First-principles data

Formula & Space group & Case & Functional & Remark & Cell volume per atom [Å^3/atom] & experiment \\
\hline
tetragonal Ag5Au2 & #139 & - & DFT-PBEsol & - & 16.7 & - \\
tetragonal Mo2Ag2NiAl3 & #99 & - & DFT-HSE06 & - & 15.1 & - \\
Ga5P4Sb & R3m & - & DFT-PBEsol & - & 21.6 & - \\
rhombohedral BaIrRh2In4 & #166 & +3% biaxial strain in the (11-20) plane & DFT-HSE06 & - & 23.5 & - \\
monoclinic SrP & #12 & - & DFT-PBEsol & - & 30.0 & SrP (P-62m): volume 28.14 Å³/atom (diffraction) \\
triclinic C10H10Cl2CdN6O2 & #2 & at 3 GPa & PET-OMat-S+D3(BJ) (machine-learned potential) & - & 9.5 & - \\
tetragonal CoCuAuNi2 & #99 & - & DFT-HSE06 & doubtful: the cell isn't fully relaxed & 13.3 & - \\
Ca5Bi2O2 & P4/mmm & - & MS-B86bl & - & 25.1 & - \\